Simulation summary

Within DFT-PBEsol, CdAl2O4 [P-42m] is found to have a static permittivity of 6.8. Experimentally, unstrained CdS (P63mc) has a static permittivity of 9.5 (single crystal, surface-wave substrate). CdS [P4_2/mnm] (-3.6% uniaxial strain along [110]) was studied in DFT-PBEsol (remark: doubtful), where its static permittivity equals 9.1. Within DFT-r2SCAN, Ag2AlBS4 [I-4] (+1.5% biaxial strain in the (001) plane, other dimensions held) is found to have a static permittivity of 8.9. Experiment gives unstrained GeO2 (P42/mnm) a static permittivity of 14.5 (single crystal, in the basal plane, infrared reflectance). alpha-quartz GeO2 [P3121] (+6.75% shear strain between [1-100] and [11-20]) was studied in DFT-r2SCAN, where its static permittivity equals 5.9. Within r²SCAN+D3(BJ), CsMg4PAs2 [P4/mmm] (at 4.5 GPa) (remark: doubtful) is found to have a static permittivity of 10.4. Within DFT-r2SCAN, ordered Ba0.25Sr0.75O [Pm-3m] (remark: doubtful: two programs disagree under PBEsol) is found to have a static permittivity of 30.5. Within DFT-r2SCAN, Rb2KTcO4 [I-4] (at 10 GPa) is found to have a static permittivity of 6.4. Within r²SCAN+D3(BJ)-ATM, K2NaRbAg2Bi2 [Pm] (remark: doubtful) is found to have a static permittivity of 13.3. Within DFT-r2SCAN, Rb2SiGeH6 [Pm] is found to have a static permittivity of 6.2. Measurements on Sr2ScSbO6 (tetragonal) find a static permittivity of 12.5 (at 1 MHz). Within DFT-PBEsol, Sr2ScSbO6 [C2/m] is found to have a static permittivity of 21.7. Within DFT-PBEsol, BeCd2Zn5S8 [R3m] is found to have a static permittivity of 9.3. ordered Hf0.75Zr0.25O2 [P1] was studied in DFT-PBEsol, where its static permittivity equals 18.8. Within r²SCAN+D3(BJ), RbNa2SbO4 [I-42m] (+3% biaxial strain in the (001) plane, other dimensions held) is found to have a static permittivity of 6.7. Rb2ScCl5 [P4/mmm] was studied in DFT-PBEsol, where its static permittivity equals 9.5. BaSrHf2O6 [R3] (at 2.5 GPa) was studied in DFT-PBEsol, where its static permittivity equals 13.2. Within r²SCAN+D3(BJ)-ATM, K3RbBeP2 [R3m] is found to have a static permittivity of 7.7. Within DFT-PBEsol, Ba3Se2Te [P-3m1] is found to have a static permittivity of 13.6. Within DFT-PBEsol, Na6OTe2 [P-3m1] is found to have a static permittivity of 12.5. Within r²SCAN+D4, BeCd3S3Se [P3m1] (at 1 GPa) is found to have a static permittivity of 9.7. Al3BN4 [P-43m] (at 3 GPa) was studied in DFT-r2SCAN, where its static permittivity equals 9.4. Experimentally, Nb2O5 (amorphous) has a static permittivity of 40. Within DFT-r2SCAN, R-Nb2O5 [C2/m] is found to have a static permittivity of 21.7. Within DFT-PBEsol, scheelite ScVO4 (+0.75% biaxial strain in the (001) plane) is found to have a static permittivity of 24.2. Within DFT-r2SCAN, Ba2TlTaO6 [Fm-3m] (on the lattice of Ra2TlTaO6) is found to have a static permittivity of 54.0. Within DFT-r2SCAN, AgSc3As2Se2 [P-4m2] is found to have a static permittivity of 10.3. Within DFT-PBEsol, Bi5SbWO12 [P1] is found to have a static permittivity of 47.3. Within DFT-r2SCAN, Rb2CdF4 [I4/mmm] (+1.6% biaxial strain in the (001) plane, other dimensions held) is found to have a static permittivity of 13.4. Fr2NaTlF6 [Fm-3m] was studied in DFT-PBEsol, where its static permittivity equals 8.5. Within DFT-PBEsol, BeZnGe2As4 [I-4] (remark: doubtful) is found to have a static permittivity of 15.9. Cd2Be2S3Se [Amm2] (at 10 GPa) was studied in DFT-PBEsol, where its static permittivity equals 9.0. InGaV2O8 [C2/m] was studied in DFT-PBEsol, where its static permittivity equals 10.1. Within DFT-PBEsol, NaLiV2S4 [P-3m1] (remark: doubtful) is found to have a static permittivity of 16.8. Within DFT-PBEsol, BaCa2SeO6 [R-3] is found to have a static permittivity of 14.1.